Computed values

Al2CoCu(110) slab (No. 67), 8.5 Å film / MACE-MPA-0 (machine-learned potential) / surface energy 1.46 J/m2
BaZnF4 (Cmc21), (110) surface, 8.0 Å film / RPBE / ionization energy 5.98 eV
CuPt-type As2GaIn(11-20) slab, 6.3 Å film / PET-OMAD-S (machine-learned potential) / surface energy 0.56 J/m2
Ge4SSnTe4(010) slab (No. 8), 4.2 Å film / PET-OMat-S (machine-learned potential) / surface energy 0.17 J/m2
MoSi6W2(001) slab (No. 69), 20.4 Å film / GGA-PBE (remark: doubtful: it includes the strain energy of another functional's geometry) / surface energy 2.27 J/m2
HfO4Zr (No. 50) / HSE06 / calculated band gap 5.93 eV
Ir / LDA (VWN) / density of states within about 0.4 eV of the Fermi level 0.921 states/eV per atom
CdNi4O8Zn (No. 216) / LDA / density 6.464 g/cm³ / mean distance to the nearest neighbour 1.933 Å / lattice constant a 8.220 Å / mean distance from Cd to its 4 nearest neighbours 2.082 Å / mean distance from Zn to its 4 nearest neighbours 1.976 Å
Ga2Te3(010) slab (No. 9), 14.2 Å film / HSE06@PBE / calculated smallest direct gap 0.953 eV
I2O6Zn (No. 143), neutral iodine vacancy (site 2 of 2), 27-atom cell, from the pure elements / PBE+D4 (remark: doubtful: it includes the strain energy of another functional's geometry) / formation energy 7.30 eV
wurtzite ZnTe (P63mc), (11-20) surface, 4.3 Å film / LDA / calculated smallest direct gap 2.809 eV; vs experiment: ZnTe (P63mc): optical gap 3.13 eV (nanostructure, 1.5 nm, (11-20) face, UV-Vis absorption)
Cd2HfO6Sn (No. 146) / GGA-PBEsol / volume 12.5 Å³/atom